{"formula": "Al₄N₃P", "sg": "P3m1, #156", "case": "selenium atom occupying a phosphorus lattice site (Se_P), 1/4 substitution", "xc": "r²SCAN", "unit-cell edge length a [angstrom]": 3.259, "cell length c [angstrom]": 10.86, "average distance from the dopant site to its 4 nearest neighbors [angstrom]": 2.405, "per-atom volume change ΔV/V0 [%]": 0.392}
{"formula": "Cu3Au-type Pt₃In", "case": "antimony atom occupying a platinum lattice site (Sb_Pt), 1/24 substitution", "xc": "LDA", "remark": "doubtful: it includes the strain energy of another functional's geometry", "ΔE_sub [eV]": -0.10}
{"formula": "Pt₃TiTeSe₇", "sg": "Cm, #8", "case": "two-dimensional (2D) nanosheet, thickness of 2 layers", "xc": "r²SCAN+rVV10", "cleaving energy [J m-2]": 0.34}
{"formula": "Ge₄Se₅O₃", "sg": "P1, #1", "xc": "vdW-DF-cx", "calculated band-gap energy [eV]": 1.50}
{"formula": "Zr5Rh2Pt", "sg": "Fmmm", "case": "Au substituting for Rh, 1 in 8", "xc": "r²SCAN+rVV10", "density of states within about 0.4 eV of the Fermi energy [states/eV per atom]": 1.018}
{"formula": "AmSb", "sg": "R-3m, #166", "xc": "r²SCAN", "density of states within about 0.4 eV of the Fermi energy [states/eV per atom]": 1.839, "maximum spin magnetic moment on a single atom [Bohr magnetons]": 6.499}
{"formula": "La₂Sn₂O₇", "sg": "Fd-3m, #227", "case": "cadmium atom occupying a tin lattice site (Cd_Sn), 1/8 substitution", "xc": "PBEsol", "net spin magnetic moment per cell [Bohr magnetons]": 2, "maximum spin magnetic moment on a single atom [Bohr magnetons]": 0.229}
{"formula": "Be₄FeSi", "sg": "F-43m, #216", "case": "rhenium atom occupying an iron lattice site (Re_Fe), 1/8 substitution", "xc": "LDA", "ΔE_sub [eV]": 1.03}
{"formula": "ScSeCl", "sg": "Pmmn, #59", "case": "two-dimensional (2D) nanosheet, 1 monolayer", "xc": "r²SCAN", "calculated band-gap energy [eV]": 1.82}
{"formula": "WNiAl₂", "sg": "Fm-3m, #225", "case": "manganese atom occupying a nickel lattice site (Mn_Ni), x_Mn = 25%", "xc": "LDA", "density of states within about 0.4 eV of the Fermi energy [states/eV per atom]": 0.815, "spin polarization around the Fermi energy [%]": 0.21, "maximum spin magnetic moment on a single atom [Bohr magnetons]": 2.408}
{"formula": "Sn₂GeSiO₈", "sg": "Imm2, #44", "xc": "r²SCAN", "mean atomic volume [A^3/atom]": 10.3}
{"formula": "TiIrCo₄", "sg": "F-43m, #216", "case": "rhodium atom occupying a cobalt lattice site (Rh_Co), 1/16 substitution", "xc": "rMS-RPBEl", "remark": "doubtful", "density of states within about 0.4 eV of the Fermi energy [states/eV per atom]": 1.028, "spin polarization around the Fermi energy [%]": -52.01, "net spin magnetic moment per cell [Bohr magnetons]": 24.85, "maximum spin magnetic moment on a single atom [Bohr magnetons]": 1.740}
{"formula": "BaCa2MgSn2O8", "sg": "P-3", "xc": "HSE06", "remark": "doubtful", "mh* (harmonic average over directions) [m0]": 2.192}
{"formula": "Zr2NbCN2", "sg": "I4/mmm", "xc": "PET-OMAD-S (machine-learned potential)", "mean atomic volume [A^3/atom]": 11.6}
{"formula": "CaLaAl₂Si₂", "sg": "P-3m1, #164", "case": "neutral calcium self-interstitial (Caᵢ), 24-atom supercell, referenced to the pure elements", "xc": "vdW-DF-cx", "remark": "doubtful: it includes the strain energy of another functional's geometry", "E_form [eV]": 1.76}
{"formula": "GaAl₃BAs₅", "sg": "Imm2, #44", "xc": "PET-MAD-S 1.6 (machine-learned potential)", "lowest optical phonon frequency at Γ (imaginary shown as negative) [cm-1]": 70.61}
{"formula": "Ru5Si3", "sg": "P63/mcm", "case": "neutral H interstitial, 32-atom cell, Ru-rich", "xc": "TM", "remark": "doubtful: it includes the strain energy of another functional's geometry", "E_form [eV]": -0.09}
{"formula": "kesterite Cu2ZnGeS4", "sg": "I-4", "case": "Te substituting for Ge, 1 in 5", "xc": "optB88-vdW", "calculated largest energy gap near the Fermi level [eV]": 0.438, "calculated HOMO-LUMO gap [eV]": 0.438, "experiment": "undoped Cu2ZnGeS4 (I-4): band gap 2.07 eV (300 K, optical transmission)"}
{"formula": "NbVCrCo", "sg": "I4/mmm", "xc": "r²SCAN", "remark": "doubtful", "B0 [GPa]": 173}
{"formula": "SrNiCuGa", "sg": "R3m, #160", "case": "lithium atom occupying a copper lattice site (Li_Cu), 1/8 substitution", "xc": "PET-OMat-S (machine-learned potential)", "ΔE_sub [eV]": 0.09}
{"formula": "Cs2MgBrCl3", "sg": "Immm", "xc": "r²SCAN", "mh* (harmonic average over directions) [m0]": 1.412, "VRH shear modulus G [GPa]": 8.25, "Hill Young's modulus EH [GPa]": 21.73, "enthalpy of mixing ΔH_mix from the I4/mmm end members Cs₂MgCl₄ and Cs₂MgBr₄ [meV per atom]": 17.82, "ν (Hill average)": 0.317, "isotropic aggregate VP [km/s]": 3.009}
{"formula": "La₂Ir₄CuAs₃", "sg": "P-4m2, #115", "case": "neutral arsenic-on-iridium antisite (As_Ir) (site 2 of 3), 40-atom supercell", "xc": "HSE06", "density of states within about 0.4 eV of the Fermi energy [states/eV per atom]": 0.287}
{"formula": "MnCu₃Te₄", "sg": "P-43m, #215", "xc": "N12", "remark": "doubtful: it includes the strain energy of another functional's geometry", "formation energy per atom [eV/atom]": -0.09}
{"formula": "Fe₂Co₃Pd₃", "sg": "P3m1, #156", "case": "lithium atom occupying a palladium lattice site (Li_Pd) (next to 6 Co and 6 Pd), x_Li = 16.7%", "xc": "r²SCAN", "density of states within about 0.4 eV of the Fermi energy [states/eV per atom]": 0.675, "spin polarization around the Fermi energy [%]": -56.86, "net spin magnetic moment per cell [Bohr magnetons]": 24.31, "maximum spin magnetic moment on a single atom [Bohr magnetons]": 3.040}